According to a Pourbaix diagram (r²SCAN, with tabulated energies of ions and oxides), CaCu$_2$Ge$_2$ [I4/mmm, No. 139] (pH: 7) has a thermodynamic driving force for aqueous decomposition at pH 7 and a potential of 1.23 V of 3.85 eV/atom, a mole fraction of constituent elements other than O and H leached or evolved as gas at 1.23 V, pH 7 of 60 % and a volume of O-bearing solid corrosion products normalized to the volume of material consumed (pH 7, 1.23 V) of 0.5. At the r2SCAN level, Bi$_2$Al$_4$O$_9$ [Pbam, No. 55] shows a volume per atom of 11.9 Å³/atom. Experimentally, it has a volume of 11.91 Å³/atom (300 K, diffraction). At the r2SCAN level, Cu2CdGeS4 [P-42c] shows a mass per unit volume of 4.59 g cm⁻³, a decomposition energy (negative if stable) of 19 meV per atom and a cohesive energy of the solid of 3.56 eV/atom. In experiments on Cu2CdGeS4 (orthorhombic, Pmn21), the density is 4.6067 g/cm³ (X-ray density). At the r²SCAN+rVV10 level, LiInSe$_2$ [R-3m, No. 166] shows a net magnetic moment μ of 0.00 μB/atom. At the r2SCAN level, OsPd6Pt9P2 [C2/m] shows a net magnetic moment μ of 0.00 μB/atom. At the PBEsol level, PdCu4Al2 [I4/mmm] shows a net magnetic moment μ of 0.00 μB/atom. At the r2SCAN level, La$_4$BiO$_4$(SO$_4$)(OH)S$_2$ [P2$_1$/c, No. 14] shows a net magnetic moment μ of 0.00 μB/atom. According to r2SCAN, Rb3Co2H9 [R3m] has a net magnetic moment μ of 0.00 μB/atom. At the strained cells' stresses (r²SCAN+rVV10) level, Li$_4$AgCl$_5$ [I4/mmm, No. 139] (temperature: 300, carriers: holes, doping: 19) shows a longitudinal elastic stiffness given to AMSET of 65 GPa. According to r²SCAN, initial state alone, Al2GeSe3Br2 [P-3m1] (element: Se) has a mean initial-state Se 3d5/2 core-level binding energy of 54.97 eV and a span of 3d5/2 core-level energies over all selenium sites without final-state effects of 1.59 eV. According to r²SCANh, VOBr [Pmmn, No. 59] has an E$_g$ (r2SCANh) of 2.16 eV and an E$_g$,dir − E$_g$ (r2SCANh) of 0.08 eV. According to r2SCAN, BaHgSn [P6$_3$/mmc, No. 194] has a modulus of elasticity in shear of 25 GPa and a Young's modulus E of 60 GPa.